Calculated properties

crystal & symmetry & system & experimental value & functional & remark & result \\
\hline
Rh$_2$PtSn & P4/mmm & - & - & PET-OMat-S (machine-learned potential) & - & bulk modulus K 189 GPa \\
ZrTiZn10 & C2/m & - & - & r2SCAN+SOC & - & formation energy -0.16 eV atom⁻¹ \\
SnTi$_3$C$_2$Ge$_2$ & Pmm2 & - & - & SOGGA & - & DOS near E$_F$ (about ±0.2 eV) 0.742 states/eV per atom \\
magnesium orthostannate & Pbam & - & - & rigid-ion Morse (force field) & - & cell volume per atom 11.2 Å³/atom \\
cubic double perovskite Sr2MnWO6 & - & - & - & WC & - & net magnetization 0.49 μ_B/atom \\
Co$_2$RhNi$_3$Mg$_6$ & Immm & +2% biaxial strain in (001), no Poisson relaxation & - & PET-MAD-S 1.6 (machine-learned potential) & without LO-TO splitting & top zone-centre optical mode 322 cm^-1 \\
KCuI2 & I-42d & - & - & rev-vdW-DF2 & doubtful: it relaxed to a cell whose proportions differ from the given one's by over 8%; without LO-TO splitting & top zone-centre optical mode 149 cm^-1 \\
Al$_3$B$_2$P$_3$As$_2$ & R3m & biaxial ε$_∥$ = -0.75%, (0001) plane & - & DFT-r2SCAN & - & energy relative to the unstrained structure 1.313 meV/atom; average in-plane stress (tensile positive) -1.597 GPa \\
MgPt$_6$Pd & Fm-3m & - & - & DFT-HSE06 & without LO-TO splitting & top zone-centre optical mode 275 cm^-1 \\
RbClF$_2$ & C2/m & - & - & PET-MAD-S 1.6+D3(BJ) (machine-learned potential) & - & cell volume per atom 23.0 Å³/atom \\
NaLaHfSnO$_6$ & R3 & - & - & DFT-PBEsol & - & cell volume per atom 13.0 Å³/atom \\
LaCuO$_3$ & Ama2 & - & - & revPBE0 & - & bulk modulus K 121 GPa \\
CsAcSe$_2$ & P6$_3$/mmc & biaxial ε$_∥$ = +0.8%, (11-20) plane & - & DFT-r2SCAN & without LO-TO splitting & top zone-centre optical mode 167 cm^-1 \\
zirconium nitride bromide & R-3m & - & ZrNBr (Pmmn): volume 21.37 Å³/atom (diffraction) & HSE06+D3(BJ) & - & cell volume per atom 17.9 Å³/atom \\
Sn$_2$BiSbSe$_5$ & R3m & - & - & rVV10 & - & computed bandgap energy 0.00 eV \\
HfZrSn$_2$O$_8$ & Immm & - & - & DFT-r2SCAN & - & cell volume per atom 12.4 Å³/atom \\